DFT results

Au2W3Ta3 (R-3), 2:2 superlattice by PBEsol → DOS within ~0.4 eV of EF 0.908 states/eV per atom, Hill-averaged shear modulus GH 95.95 GPa, modulus of elasticity (Hill average) 254.9 GPa, isotropic Poisson ratio (VRH) 0.329, speed of sound (longitudinal, polycrystalline) 4.490 km/s, transverse acoustic velocity vT in polycrystalline form 2.269 km/s
Hf2Sn (I4/mcm) by PBEsol → DOS within ~0.4 eV of EF 0.455 states/eV per atom
Mo2Nb (P-3m1) by r²SCAN+SOC → DOS within ~0.4 eV of EF 0.524 states/eV per atom
SnIn (P-3m1), 2:2 superlattice by PBEsol → DOS within ~0.4 eV of EF 0.523 states/eV per atom
Ir3PuB2 (P6/mmm) by HSE06 → DOS within ~0.4 eV of EF 0.255 states/eV per atom, spin polarization around the Fermi energy 48.75 %, largest on-site spin moment 4.978 μ_B
TaHfTe2Se2 (Cm) by rVV10 → DOS within ~0.4 eV of EF 0.489 states/eV per atom
In2N (P63mc) by PBEsol → DOS within ~0.4 eV of EF 0.257 states/eV per atom
MoNbS4 (R3m), 1:1 superlattice by HSE06+D3(BJ) → DOS within ~0.4 eV of EF 0.305 states/eV per atom
Ga4Co2Mg2SrBa (P4/mmm), 1:1 superlattice by WC → DOS within ~0.4 eV of EF 0.559 states/eV per atom
Ni3Cr (P4/mmm) by LAK → DOS within ~0.4 eV of EF 1.380 states/eV per atom
Pd2B (Pnnm) by LDA → DOS within ~0.4 eV of EF 0.273 states/eV per atom
Cd2Au2ScY (P4mm), 2:2 superlattice by PBEsol → DOS within ~0.4 eV of EF 0.495 states/eV per atom
Zr6CN2 (P-31m) by r2SCAN → DOS within ~0.4 eV of EF 0.744 states/eV per atom
AuZn2 (Fm-3m) by optPBE-vdW → DOS within ~0.4 eV of EF 0.368 states/eV per atom
MoV2HfN2 (Imm2) by r²SCAN+rVV10 → DOS within ~0.4 eV of EF 0.588 states/eV per atom
ThSi2-type YSi2 (I41/amd) by HSE06 → DOS within ~0.4 eV of EF 0.329 states/eV per atom
TaHfTi2C2N2 (Cm), 1:1 superlattice by r2SCAN → DOS within ~0.4 eV of EF 0.344 states/eV per atom
Pt2Ta (Cmcm) by PBEsol → DOS within ~0.4 eV of EF 0.475 states/eV per atom
CaC2-type yttrium dicarbide by HSE06 → DOS within ~0.4 eV of EF 0.213 states/eV per atom
MoCrMg2N4 (P-3m1), 2:2 superlattice by PBEsol → DOS within ~0.4 eV of EF 0.089 states/eV per atom
AmLaI6 (P-6), 1:1 superlattice by v2-sregTM (remark: doubtful) → DOS within ~0.4 eV of EF 0.775 states/eV per atom, spin polarization around the Fermi energy 85.14 %
MgIr2Sn2 (Pmmn) by optB88-vdW → DOS within ~0.4 eV of EF 0.410 states/eV per atom
GaAlFe2Cr4 (Pmmn), 2:2 superlattice by SOGGA → DOS within ~0.4 eV of EF 0.839 states/eV per atom
alpha-tungsten monocarbide by HSE06 → DOS within ~0.4 eV of EF 0.095 states/eV per atom
FeCo2Si (Fm-3m) by LDA → DOS within ~0.4 eV of EF 1.198 states/eV per atom, spin polarization around the Fermi energy -65.97 %, largest on-site spin moment 2.552 μ_B, magnetocrystalline anisotropy energy (positive for an easy axis) 0.000 meV/atom, MAE density (easy axis if positive) 0.000 MJ/m³, atomic orbital magnetic moment (most magnetic element) 0.066 μ_B; vs measured: ordered moment = 2.6 μB (L2_1 full Heusler, for Fe, 300 K, XMCD at L2)
GaAlIn2Zr2Ta2 (P4mm), 2:2 superlattice by rMS-RPBEl (remark: doubtful: differences from other cells or methods may come from unequal k-meshes, smearings or other settings) → DOS within ~0.4 eV of EF 0.451 states/eV per atom
NbHfCS (P-6m2) by r2SCAN → DOS within ~0.4 eV of EF 0.325 states/eV per atom
In4AuAg (P4/mbm), 2:2 superlattice by PBEsol (remark: doubtful) → DOS within ~0.4 eV of EF 0.342 states/eV per atom
β-AuTi3 by PBEsol → DOS within ~0.4 eV of EF 1.068 states/eV per atom
AuCdTi4 (Pmmn), 2:2 superlattice by PBEsol (remark: doubtful: it relaxed to a cell whose proportions differ from the given one's by over 8%) → DOS within ~0.4 eV of EF 0.940 states/eV per atom, Hill-averaged shear modulus GH 41.83 GPa, modulus of elasticity (Hill average) 113.0 GPa, isotropic Poisson ratio (VRH) 0.350, speed of sound (longitudinal, polycrystalline) 4.722 km/s, transverse acoustic velocity vT in polycrystalline form 2.265 km/s
GaAlFe6 (P4/mmm), 1:1 superlattice by PBEsol → DOS within ~0.4 eV of EF 0.994 states/eV per atom, spin polarization around the Fermi energy -22.68 %, largest on-site spin moment 2.413 μ_B
W3Mo3Nb2Ta4 (R-3m), 1:1 superlattice by r²SCAN+SOC → DOS within ~0.4 eV of EF 0.668 states/eV per atom